crystal, space group, case, theory, remark, result, measured
velikite (Cu2HgSnS4), -, -, PBEsol0, -, calculated largest energy gap near the Fermi level 1.221 eV; calculated energy gap between occupied and unoccupied states 1.221 eV, "band gap 0.83 eV (powder, UV/Vis/NIR diffuse reflectance)"
nickelous chloride, P6_3mc, "Al_Ni, 1 in 18", hybrid DFT (HSE06), -, calculated largest energy gap near the Fermi level 0.745 eV; net spin magnetisation per cell 33 μB; max. atomic spin moment ms 1.631 μB, undoped NiCl2 (phase not stated): band gap 4.7 eV (charge-transfer gap)
Cs2PdH2, Pnnm, "neutral V_Pd, 30-atom cell", mBEEF, -, calculated largest energy gap near the Fermi level 2.147 eV; calculated energy gap between occupied and unoccupied states 2.147 eV, -
CsPO2H2, Pnma, "N_P, 1 in 8", hybrid DFT (HSE06), -, calculated largest energy gap near the Fermi level 5.430 eV; calculated energy gap between occupied and unoccupied states 5.430 eV, -
Ag2ZnSnS4, I-42m, -, DFT (LDA), -, calculated largest energy gap near the Fermi level 0.209 eV; calculated energy gap between occupied and unoccupied states 0.209 eV, -
calcium monoaluminate, P2_1/m, -, DFT (LDA), -, calculated largest energy gap near the Fermi level 4.980 eV; calculated energy gap between occupied and unoccupied states 4.980 eV, -
MgIn2GeO6, R3, -, HISS, -, calculated largest energy gap near the Fermi level 4.877 eV; calculated energy gap between occupied and unoccupied states 4.877 eV, -
CdZn4Te5, I-4, -, HSEsol, -, calculated largest energy gap near the Fermi level 1.911 eV; calculated energy gap between occupied and unoccupied states 1.911 eV, -
Ag3SbTe4, Pmn2_1, "Hf_Sb, 1 in 4", BEEF-vdW, -, calculated largest energy gap near the Fermi level 0.909 eV; calculated energy gap between occupied and unoccupied states 0.000 eV, -
Mg2Al2Se5, P-3m1, -, sX-LDA, -, calculated largest energy gap near the Fermi level 1.786 eV; calculated energy gap between occupied and unoccupied states 1.786 eV, -
Be3CdZn3S7, R3m, -, DFT (r2SCAN), -, calculated largest energy gap near the Fermi level 2.392 eV; calculated energy gap between occupied and unoccupied states 2.392 eV, -
potassium metatantalate, C2/m, "Hf_Ta, 1 in 6", SOGGA11-X, doubtful, calculated largest energy gap near the Fermi level 4.904 eV, KTaO3 (Pm-3m): band gap 3.6 eV (n-type)
Al5Sb3Te3, Pm, "I_Te (2-fold site), 1 in 9", BLYP, -, calculated largest energy gap near the Fermi level 1.050 eV; calculated energy gap between occupied and unoccupied states 0.000 eV, -
Sr3HfFe2O9, P-3m1, "Mn substituting for Fe, 1 in 6", HSEsol, -, calculated largest energy gap near the Fermi level 0.757 eV; net spin magnetisation per cell 23 μB, -
K2TaNbO6, Cm, "Hf substituting for Ta, 1 in 4", hybrid DFT (HSE06), -, calculated largest energy gap near the Fermi level 3.298 eV; calculated energy gap between occupied and unoccupied states 0.000 eV; max. atomic spin moment ms 0.070 μB, undoped KTa0.5Nb0.5O3 (alloy): band gap 3.6 eV
InGa4Al3Se8, P3m1, "neutral In_Ga (site 1 of 4), 64-atom cell", DD-RSH-CAM, -, calculated largest energy gap near the Fermi level 2.127 eV; calculated energy gap between occupied and unoccupied states 2.127 eV, -
Li3Tl2Br5, C2/m, -, DFT (r2SCAN), -, calculated largest energy gap near the Fermi level 3.564 eV; calculated energy gap between occupied and unoccupied states 3.564 eV, -
Sc2GaAl3N6, P4mm, "Y_Sc (site 1 of 2), 1 in 8", DD-r²SCANH, -, calculated largest energy gap near the Fermi level 2.116 eV; calculated energy gap between occupied and unoccupied states 2.116 eV, -
CdCN2, R-3m, "Ga substituting for Cd, 12.5% Ga", r²SCAN+D4, -, calculated largest energy gap near the Fermi level 2.142 eV; calculated energy gap between occupied and unoccupied states 0.000 eV, -
La2CN3Cl, Cmmm, "neutral C interstitial, 28-atom cell", r²SCAN+rVV10, -, calculated largest energy gap near the Fermi level 1.457 eV; calculated energy gap between occupied and unoccupied states 1.457 eV, -
ilmenite NiTiO3, R-3, "Y substituting for Ti, 1 in 8", DFT-PBEsol, not the ground state, calculated largest energy gap near the Fermi level 0.544 eV; calculated energy gap between occupied and unoccupied states 0.000 eV, -
gallium orthoniobate, I4_1md, "neutral Nb_Ga, 36-atom cell", optPBE-vdW, -, calculated largest energy gap near the Fermi level 1.622 eV; calculated energy gap between occupied and unoccupied states 0.338 eV, -
BaAgI3, C2/m, "neutral V_Ba, 30-atom cell", hybrid DFT (HSE06), "doubtful: the moment doesn't fit the electron count, so bands are partly filled on this k-mesh", calculated largest energy gap near the Fermi level 2.980 eV; calculated energy gap between occupied and unoccupied states 0.000 eV; net spin magnetisation per cell 0.973 μB; max. atomic spin moment ms 0.287 μB, -
rock-salt burnt lime, -, -, DD-r²SCANH, -, calculated largest energy gap near the Fermi level 6.734 eV; calculated energy gap between occupied and unoccupied states 6.734 eV, "band gap 7.0 eV (NaCl type, approximate value)"
NiGaAlO4, Imma, -, hybrid DFT (HSE06), not the ground state, calculated largest energy gap near the Fermi level 3.737 eV; calculated energy gap between occupied and unoccupied states 3.737 eV; max. atomic spin moment ms 1.719 μB, -
Rb2Te5, C2/m, "neutral V_Te (3-fold site), 28-atom cell", RS-DDH, -, calculated largest energy gap near the Fermi level 1.106 eV; calculated energy gap between occupied and unoccupied states 1.106 eV, -
Ga2Al2PAs3, Amm2, "neutral V_Al (next to 4 As), 32-atom cell", DFT (LDA), -, calculated largest energy gap near the Fermi level 0.696 eV; calculated energy gap between occupied and unoccupied states 0.000 eV, -
CdHg5Te6, P1, "neutral V_Te (site 1 of 6), 24-atom cell", hybrid DFT (HSE06), -, calculated largest energy gap near the Fermi level 0.686 eV; calculated energy gap between occupied and unoccupied states 0.686 eV, -
Y3PO3, P-1, "F_O (site 3 of 3), 1 in 12", DD-r²SCANH, -, calculated largest energy gap near the Fermi level 1.466 eV; calculated energy gap between occupied and unoccupied states 0.881 eV; net spin magnetisation per cell 1 μB; max. atomic spin moment ms 0.128 μB, -
InGa4Al3N8, P3m1, "neutral In_Ga (site 1 of 4), 48-atom cell", hybrid DFT (HSE06), -, calculated largest energy gap near the Fermi level 2.145 eV; calculated energy gap between occupied and unoccupied states 2.145 eV, -
GeSi7, Pmn2_1, "P_Ge, 1 in 4", DFT (r2SCAN), -, calculated largest energy gap near the Fermi level 0.659 eV; calculated energy gap between occupied and unoccupied states 0.000 eV, -
cinnabar cadmium(II) telluride, -, "Ru_Cd, 1 in 12", HSEsol, -, calculated largest energy gap near the Fermi level 0.541 eV; calculated energy gap between occupied and unoccupied states 0.541 eV; net spin magnetisation per cell 2 μB; max. atomic spin moment ms 1.560 μB, undoped CdTe (F-43m): band gap 1.45 eV (bulk)